DFT results

MACE-MPA-0 (machine-learned potential) run on beta-silicon nitride, v_N⁰ defect (site 1 of 2), Si-rich environment, 42 atoms per supercell finished: E_f = 2.5 eV
r2SCAN run on SiGe2N4 (space group I-42d), Sb_Ge defect, site fraction 1/8 finished: total magnetic moment per cell = 0.925 Bohr magnetons, highest spin magnetic moment among all atomic sites = 0.178 Bohr magnetons
HSE06@PBE run on scheelite-type HfSiO4 (space group I41/a), (001) surface, 10.5 Å film finished: computed VBM–CBM gap = 6.5 eV; vs measured: bulk HfSiO4 (amorphous): band gap 6.0 eV
HSE06 run on Sb2SeTe2 (space group R3m), atomically thin sheet, 3-layer slab (remark: doubtful) finished: electron affinity (EA) = 4.1 eV
PBE run on CrTaSe4 (space group P-6m2), Mo_Ta defect, site fraction 1/4 (remark: doubtful) finished: near-Fermi-level density of states (DOS, window half-width ≈ 0.4 eV) = 0.414 states/eV per atom
PW91 run on gallium nitride (10-10) surface, 11.2 Å thick film finished: electron affinity (EA) = 4.3 eV; vs measured: electron affinity 4.06 eV ((10-10) face, scanning tunnelling spectroscopy in vacuum)
PBE run on ScIn2AlN4 (space group P-42m), Cd_In defect, 12.5% Cd-doped finished: total magnetic moment per cell = 1 Bohr magnetons, highest spin magnetic moment among all atomic sites = 0.119 Bohr magnetons
HSE06 run on HfSn2S3Se3, atomically thin sheet (remark: doubtful) finished: electron affinity (EA) = 5.3 eV
HSE06 run on Nb4Te3SSe4, atomically thin sheet (remark: doubtful: the step to a band edge, which was taken from another method's bands, may not hold here) finished: computed VBM–CBM gap = 0.0 eV
PET-MAD-S 1.6 (machine-learned potential) run on β-gallium oxide (110) surface, 9.0 Å thick film finished: surface energy γ = 1.7 J m⁻²
r2SCAN+SOC run on Pt (space group Fm-3m), (001) surface, 7.9 Å film finished: near-Fermi-level density of states (DOS, window half-width ≈ 0.2 eV) = 1.621 states/eV per atom
r2SCAN+rVV10 run on PtNi3Al4 (110) surface (space group P4/mmm), 6.1 Å thick film finished: work function = 4.9 eV